PBEsol predicts that hcp Cu has an atomic volume of 11 A^3/atom. As measured, Cu (Fm-3m) has a volume of 11.60 Å³/atom (diffraction).

r²SCAN+D3(BJ) predicts that CdI2-type HfSe2 has a conduction-band effective mass of 0.49 m0.

MACE-MPA-0 (machine-learned potential) gives HfGe2SnO8 (space group No. 115) (remark: without LO-TO splitting) an ω_max(Γ) of 741 cm-1.

PBE predicts that ordered SrTi0.5Zr0.5O3 (space group No. 123) (in the unit cell of Sr2HfZrO6) has a computed band gap of 1.6 eV.

PET-OMat-S (machine-learned potential) gives Cs4P2S5 (space group No. 8) a G_VRH of 4.17 GPa, a VRH Young's modulus of 11.34 GPa, a Poisson's ratio (Voigt–Reuss–Hill average) of 0.361, an isotropic aggregate VP of 2.540 km s⁻¹, a polycrystalline shear wave velocity of 1.185 km s⁻¹ and a θD from the mean sound velocity of 117.8 K.

PBE predicts that barium manganese arsenide (BaMn9As5) (space group No. 194) has a maximum site-projected spin moment of 2.310 μ_B.

GFN1-xTB (tight binding) predicts that anatase TiO2 (space group No. 141) (uniaxially strained by -2.4% along [001]) (remark: without LO-TO splitting) has an ω_max(Γ) of 528 cm-1. Measurements on unstrained TiO2 (anatase, I41/amd) find a highest zone-centre phonon of 639 cm⁻¹ (powder, Raman).

PBE predicts that ordered MnTe0.5Se0.5 (space group No. 156) (antiferromagnetic order between adjacent (11-20) planes) has a maximum site-projected spin moment of 3.948 μ_B.

PBEsol predicts that the Co-Ru-Al compound CoRuAl2 (space group No. 123) has a N(E) within ~0.2 eV of EF of 0.567 states/eV per atom and an average band velocity magnitude at EF of 3.856 10⁵ m/s.

r2SCAN predicts that ordered HgS0.6Se0.4 (space group No. 160) (remark: doubtful: it includes the strain energy of another functional's geometry) has a ΔHf of -0.2 eV per atom.

LDA predicts that ordered Mg0.5Zn0.5O (space group No. 99) (uniaxially strained by -0.75% along [001]) has a computed band gap of 1.9 eV. When Mg0.5Zn0.5O (alloy) is measured, the band gap is 4.5 eV (film, metastable solid solution).

SevenNet-0 (machine-learned potential) predicts that ordered VTa0.5Nb0.5O4 (space group No. 21) (biaxial ε∥ = -4.5%, (001) plane) has an E(ε) − E(0) of 24.01 meV/atom and an average in-plane stress (tensile positive) of -6.639 GPa.